Formula & Symmetry & Functional & Remark & Result & experiment \\
\hline
YHfAl₆ & No. 187 & HSE06 & - & density of states within about 0.2 eV of the Fermi level 0.219 states/eV per atom & - \\
Ti3C2 & R-3m & HSE06 & - & density of states within about 0.2 eV of the Fermi level 0.383 states/eV per atom & - \\
In3GaSbAs3 & R3m & PBEsol & - & formation energy -0.2 eV/atom & - \\
BaCaLi2P2 & P-3m1 & PBEsol & doubtful & mean electronic relative permittivity 9.216; long-wavelength refractive index (mean over directions) 3.036 & - \\
alpha-bismuth telluride & - & r2SCAN+rVV10 & doubtful: it includes the strain energy of another functional's geometry & formation energy -0.3 eV/atom & formation enthalpy -79.21 kJ/mol (powder, 298 K, EMF of concentration cells) \\
SnPbGe₂CSi₃ & No. 6 & LDA & - & formation energy 0.4 eV/atom & - \\
ScZn₂SbSO₅ & No. 1 & PBEsol & - & longitudinal speed of sound in a polycrystal 6.516 km/s; transverse speed of sound in a polycrystal 3.383 km/s; elastic Debye temperature 487.2 K & - \\
Sr2AgAuO4 & C2/m & r²SCAN & - & lattice constant a 7.071 Å; lattice constant b 9.837 Å; lattice constant c 3.597 Å; density 7.223 g/cm³; mean distance to the nearest neighbour 2.156 Å; β of the conventional cell 90.74 ° & - \\